| Formula | Symmetry | Case | lab value | Method | Remark | Cell volume per atom [Å³/atom] |
|---|---|---|---|---|---|---|
| In3Al2B2N7 | I4mm, tetragonal | 3 GPa | - | DFT-r2SCAN | - | 10.1 |
| CaLa2HfO6 | P-6m2, hexagonal | - | - | DFT-PBEsol | - | 15.8 |
| monochlorogermane | Cmc2_1, orthorhombic | - | - | r2SCAN+D3(BJ) | - | 15.9 |
| Li5MnPt6 | Immm, orthorhombic | - | - | HSE12 | not the ground state | 13.9 |
| PtCo3Ni | R3m, rhombohedral | under uniaxial strain of -0.75% in the [010] direction | - | DFT-PBEsol | - | 11.6 |
| In7GaSb8 | P-4m2 | - | - | DFT-r2SCAN | - | 34.5 |
| BeHg3Se2Te2 | Pmm2 | - | - | rSCAN | - | 29.1 |
| NbTe3 | Cmcm, orthorhombic | - | - | r2SCAN+rVV10 | - | 26.8 |
| WCo3 | Pm-3n, cubic | - | WCo3 (P63/mmc): volume = 11.69 Å³/atom (diffraction) | DFT-PBEsol | - | 11.6 |
| CoNi3Ge2 | P4mm, tetragonal | +1.6% isotropic strain within the (001) plane | - | LAK | - | 12.7 |
| TiNbAlC | P-6m2 | - | - | DFT-PBEsol | - | 14.0 |
| AgCuAl2Te4 | I-4, tetragonal | - | - | DFT-r2SCAN | - | 29.0 |
| NbNi7 | P-6m2, hexagonal | - | - | GAM | - | 11.7 |
| AgLiIn2Te4 | C2, monoclinic | - | - | DFT-PBEsol | - | 32.5 |
| MoNi5 | P-62m, hexagonal | 20 GPa | - | SevenNet-l3i5 (machine-learned potential) | - | 10.6 |
| Pb4SnSTe4 | I4/mmm, tetragonal | - | - | DFT-r2SCAN | - | 33.1 |
| RbOsBr6 | R-3m, rhombohedral | 1 GPa | - | PET-OMat-S (machine-learned potential) | - | 34.9 |
| V4Pd | Fmmm, orthorhombic | 4 GPa | - | MEAM (force field) | - | 13.8 |
| CCl4 | C2/c | at 8 GPa | - | r2SCAN+D3(BJ) | - | 17.8 |
| ZnPb3Se2Te2 | R3m | - | - | PET-MAD-S 1.6 (machine-learned potential) | - | 30.5 |
| MnRh4CuGa2 | P4/mmm, tetragonal | - | - | DFT-PBEsol | - | 13.1 |
| NbC2 | P6/mmm | - | - | HSEsol | - | 8.6 |
| MnTiCl6 | R-3, rhombohedral | - | - | DFT-HSE06 | - | 23.2 |
| Ni3PtCu | R3m, rhombohedral | 2.5 GPa | - | CHGNet 0.3.0 (machine-learned potential) | - | 12.1 |
| Mg6GaAl | P4/mmm, tetragonal | - | - | DFT-PBEsol | - | 20.3 |
| MgZn2HgTe4 | I-4, tetragonal | - | - | DFT-PBEsol | - | 30.7 |
| Ba2LaTaO6 | R-3 | - | - | BEEF-vdW | - | 16.6 |
| C4H12Br4FeAs | F-43m, cubic | 1 GPa | - | r2SCAN+D3(BJ) | - | 13.9 |
| InGeTe3 | R-3, rhombohedral | -1.5% isotropic strain within the (0001) plane | - | HSE06+D3 | - | 31.4 |
| Ti3GeSi5 | I4mm, tetragonal | - | - | DFT-PBEsol | - | 14.3 |
| copper germanium sulphide | Imm2, orthorhombic | +4.5% isotropic strain within the (100) plane | - | DFT-r2SCAN | - | 19.3 |
| Mg2Sc2O5 | P6_3/mmc, hexagonal | under uniaxial strain of -3% in the [1-100] direction | - | DFT-r2SCAN | - | 12.1 |